Simulation summary

At the HSE06 hybrid DFT level, monoclinic P1 Rh1 Se1 (P21/c, #14) shows a computed Eg (direct) of 1.54 eV and a computed Eg (with SOC) of 0.92 eV. At the r2SCAN meta-GGA level, trigonal F6 Ge1 Li1 Rb1 (P312, #149) shows a computed Eg (direct) of 7.33 eV. According to HSE06 hybrid DFT, monoclinic C7H5N (Pc, #7) has a computed Eg (direct) of 4.59 eV and a computed Eg (with SOC) of 4.45 eV. At the HSE06 hybrid DFT level, monoclinic Cl2 Er1 O3 Rb1 Se1 (P21/c, #14) (remark: 4f levels left out) shows a computed Eg (direct) of 6.02 eV. At the HSE06 hybrid DFT level, monoclinic Cr1 Cs1 P2 S6 Se1 (C2, #5) shows a computed Eg (direct) of 3.11 eV. At the HSE06 hybrid DFT level, monoclinic Co1 F3 (C2/c, #15) shows a computed Eg (direct) of 4.13 eV. At the HSE06 hybrid DFT level, triclinic C9H5ClN2O2 (P-1, #2) shows a computed Eg (direct) of 3.40 eV and a computed Eg (with SOC) of 3.40 eV. Experimentally, TlI (Cmcm) has a band gap of 2.87 eV (single crystal, 2 K, polarised reflectance) and a band gap of 2.8 eV. According to HSE06 hybrid DFT, NaCl-type TlI has a computed Eg (direct) of 2.59 eV, a computed Eg (with SOC) of 2.22 eV and a computed direct gap Eg,dir with spin-orbit coupling included of 2.22 eV. At the HSE06 hybrid DFT level, monoclinic Br9 Cs1 Hf2 (P2/c, #13) shows a computed Eg (direct) of 4.24 eV, a computed Eg (with SOC) of 4.03 eV and a computed direct gap Eg,dir with spin-orbit coupling included of 4.10 eV. According to HSE06 hybrid DFT, triclinic Cl6 K1 Li2 Ti1 (P-1, #2) has a computed Eg (direct) of 2.72 eV. At the HSE06 hybrid DFT level, orthorhombic F3 Mn2 O1 (Imma, #74) shows a computed Eg (direct) of 1.37 eV. At the HSE06 hybrid DFT level, SrHgPaBr6 (P-31c) shows a computed Eg (direct) of 2.74 eV. In the lab, Cu1 Ga5 S8 (amorphous) shows a band gap of 2.0 eV (film, spray-pyrolysed). At the HSE06 hybrid DFT level, monoclinic Cu1 Ga5 S8 (C2, #5) shows a computed Eg (direct) of 2.09 eV and a computed Eg (with SOC) of 2.08 eV. At the HSE06 hybrid DFT level, monoclinic As1 Cd2 F1 O4 (C2/c, #15) shows a computed Eg (direct) of 3.89 eV and a computed Eg (with SOC) of 3.69 eV. According to HSE06 hybrid DFT, monoclinic In1 Se1 Te1 (P21/c, #14) has a computed Eg (direct) of 1.52 eV, a computed Eg (with SOC) of 1.33 eV and a computed direct gap Eg,dir with spin-orbit coupling included of 1.45 eV. At the r2SCAN+U level, tetragonal F4 Mn3 O2 (P42/mnm, #136) shows a computed Eg (direct) of 1.79 eV. According to HSE06 hybrid DFT, tetragonal C4 La1 N8 Rb1 Si1 (I-4, #82) has a computed Eg (direct) of 5.69 eV and a computed Eg (with SOC) of 5.60 eV. At the r2SCAN+U level, monoclinic Mo1 Na2 O6 U1 (P21/c, #14) shows a computed Eg (direct) of 0.79 eV and a computed Eg (with SOC) of 0.45 eV. According to HSE06 hybrid DFT, C17H9F4N (P-1) has a computed Eg (direct) of 3.69 eV and a computed Eg (with SOC) of 3.66 eV. At the HSE06 hybrid DFT level, C8H20Ga2O2 (P-1) shows a computed Eg (direct) of 5.97 eV and a computed Eg (with SOC) of 5.89 eV. At the r2SCAN meta-GGA level, monoclinic Ge1 Li2 O2 S2 Yb1 (C2, #5) shows a computed Eg (direct) of 0.46 eV and a computed Eg (with SOC) of 0.12 eV. At the HSE06 hybrid DFT level, Cs3SbS4 (Pnma) shows a computed Eg (direct) of 3.42 eV, a computed Eg (with SOC) of 3.42 eV and a computed direct gap Eg,dir with spin-orbit coupling included of 3.42 eV. According to HSE06 hybrid DFT, orthorhombic Be1 K2 Po2 (Ibam, #72) has a computed Eg (direct) of 2.47 eV, a computed Eg (with SOC) of 1.74 eV and a computed direct gap Eg,dir with spin-orbit coupling included of 1.74 eV. According to HSE06 hybrid DFT, monoclinic Ba1 Ca1 Se4 Sr2 (P2/m, #10) has a computed Eg (direct) of 2.91 eV, a computed Eg (with SOC) of 2.77 eV and a computed direct gap Eg,dir with spin-orbit coupling included of 2.77 eV. According to HSE06 hybrid DFT, Mn2VO4 (P1) has a computed Eg (direct) of 1.22 eV. At the HSE06 hybrid DFT level, Li5Cr2N5 (P-1) shows a computed Eg (direct) of 0.91 eV. In the lab, Cu1 In1 S2 (chalcopyrite) shows a band gap of 1.5 eV (direct, rounded value). In the lab, Cu1 In1 S2 (chalcopyrite, I-42d) shows a band gap of 1.53 eV (300 K). At the HSE06 hybrid DFT level, orthorhombic Cu1 In1 S2 (Pna21, #33) shows a computed Eg (direct) of 1.22 eV and a computed Eg (with SOC) of 1.20 eV. When BaMoO4 (I41/a) is measured, the optical gap is 4.47 eV (scheelite, powder, ball-milled 30 min at 850 rpm, crystallite size 27 nm, UV-Vis absorption) and the optical gap is 4.3 eV (scheelite, powder, solid-state synthesis at 900 C, crystallite size 154 nm, UV-Vis absorption). According to GW (G0W0@r2SCAN), scheelite-type BaMoO4 has a computed Eg (direct) of 6.61 eV, a Z(VBM) of 0.76, a QP renormalization factor Z_CBM of 0.80, a computed Eg (with SOC) of 6.60 eV and a computed direct gap Eg,dir with spin-orbit coupling included of 6.60 eV. At the HSE06 hybrid DFT level, PuZnAsO (R-3m) shows a computed Eg (direct) of 0.91 eV. At the HSE06 hybrid DFT level, tetragonal Ag1 F5 Rb4 (I4, #79) shows a computed Eg (direct) of 4.75 eV and a computed Eg (with SOC) of 4.70 eV. According to HSE06 hybrid DFT, orthorhombic Cs3 O5 Re1 (Cmcm, #63) has a computed Eg (direct) of 4.12 eV, a computed Eg (with SOC) of 4.07 eV and a computed direct gap Eg,dir with spin-orbit coupling included of 4.07 eV. According to HSE06 hybrid DFT, Ni3SnS4 (C2) has a computed Eg (direct) of 1.23 eV.